Calculated properties

Formula	Symmetry	System	Method	Remark	Result	measured
ordered In0.5Ga0.5Se	P63mc, no. 186	two-dimensional crystal, 3-layer slab	PBE+D3(BJ)	doubtful	m_h* (harmonic average over directions) 1.641 m_0	-
ordered SnSe1.75S0.25	P3m1, no. 156	-	r2SCAN+D3(BJ)	-	m_h* (harmonic average over directions) 0.597 m_0; frequency of the highest optical mode at Γ in the computed cell 289.1 cm^-1; mixing energy relative to SnS2 and SnSe2 in the P-3m1 structure 3.301 meV atom⁻¹	-
KRb2AsClF5	I4mm, no. 107	-	DFT (PBEsol)	-	m_h* (harmonic average over directions) 3.171 m_0	-
ordered Sc1.5Al0.5YN3	C2, no. 5	-	DFT (PBE)	-	m_h* (harmonic average over directions) 0.702 m_0; G_H 107.7 GPa; aggregate Young's modulus Y (VRH) 264.2 GPa; frequency of the highest optical mode at Γ in the computed cell 616.1 cm^-1; mixing energy relative to ScYN2 and ScAlN2 in the C2 structure 54.94 meV atom⁻¹	-
titanium trisulphide	-	two-dimensional crystal	DFT (PBEsol)	doubtful: the gap is so narrow that the bands may be inverted	m_h* (harmonic average over directions) 0.525 m_0	-
CdTeMoO6	P-421m, no. 113	-	PBE+D3(BJ)	-	m_h* (harmonic average over directions) 1.846 m_0	-
Cu3AgO2	Cmce, no. 64	-	DFT (PBEsol)	-	m_h* (harmonic average over directions) 0.370 m_0	-
zirconium orthosilicate	P2, no. 3	-	DFT (PBEsol)	doubtful	m_h* (harmonic average over directions) 2.916 m_0	-
Ga3In3Se2Te4	Cm, no. 8	-	r2SCAN+D3(BJ)	-	m_h* (harmonic average over directions) 0.410 m_0	-
cadmium metatantalate	C2/m, no. 12	-	DFT (PBEsol)	-	m_h* (harmonic average over directions) 1.138 m_0; G_H 49.55 GPa; aggregate Young's modulus Y (VRH) 130.1 GPa; frequency of the highest optical mode at Γ in the computed cell 832.9 cm^-1; VRH Poisson's ratio 0.313; longitudinal sound velocity v_l (polycrystalline) 4.801 km s⁻¹	-
GeSb2STe3	R3m, no. 160	-	AM05	doubtful: the gap is so narrow that the bands may be inverted	m_h* (harmonic average over directions) 0.090 m_0	-
ordered AlAs0.125P0.875	P3m1, no. 156	-	PBE+D3(BJ)	-	m_h* (harmonic average over directions) 0.412 m_0	-
3R-WS2	R3m	-	PBE+D3(BJ)	-	m_h* (harmonic average over directions) 0.624 m_0	WS2 (single layer, P63/mmc): hole mass 0.39 m_e (monolayer, film, 300 K, parabolic fit of ARPES bands)
Al6Ga2Te3Se5	Pm	-	r2SCAN+D3(BJ)	-	m_h* (harmonic average over directions) 0.424 m_0	-
GeSiAs2O	Cc, no. 9	-	AM05	-	m_h* (harmonic average over directions) 0.520 m_0	-
ordered Na0.5Li0.5S	C2/m, no. 12	-	DFT-LDA	doubtful	m_h* (harmonic average over directions) 1.230 m_0	-
In4Ga2As3P3	P1	-	DFT (r2SCAN)	-	m_h* (harmonic average over directions) 0.122 m_0; mixing energy relative to In2GaP3 and In2GaAs3 in the Imm2 structure 9.222 meV atom⁻¹	-
ordered Zr0.75Ti0.25PdSn	P-43m, no. 215	-	DFT (PBEsol)	-	m_h* (harmonic average over directions) 0.666 m_0; G_H 59.15 GPa; aggregate Young's modulus Y (VRH) 154.4 GPa; frequency of the highest optical mode at Γ in the computed cell 221.0 cm^-1; mixing energy relative to TiPdSn and ZrPdSn in the F-43m structure 9.030 meV atom⁻¹; VRH Poisson's ratio 0.305	-
Ge2BiSbSe5	Cm	-	PBE+rVV10L	doubtful: the gap is so narrow that the bands may be inverted	m_h* (harmonic average over directions) 0.248 m_0	-
HfSSe	P21/m	sheet, 2 layers	r2SCAN+D3(BJ)	-	m_h* (harmonic average over directions) 0.227 m_0	-
Sn4HfS10	C2/m, no. 12	two-dimensional crystal, 1 ML	optB88-vdW	doubtful: the k-mesh, or the interpolation on it, may be too coarse	m_h* (harmonic average over directions) 0.376 m_0	-
PbSeO3	P21/m	-	r2SCAN+rVV10	-	m_h* (harmonic average over directions) 2.271 m_0	-
Hf2SnGeO8	Immm	-	DFT (r2SCAN)	-	m_h* (harmonic average over directions) 1.694 m_0; G_H 108.5 GPa; aggregate Young's modulus Y (VRH) 280.3 GPa; frequency of the highest optical mode at Γ in the computed cell 802.4 cm^-1; mixing energy relative to HfGeO4 and HfSnO4 in the Cmmm structure 4.712 meV atom⁻¹; VRH Poisson's ratio 0.291	-
InAlSSe	Pm	-	r2SCAN+D4	-	m_h* (harmonic average over directions) 0.419 m_0	-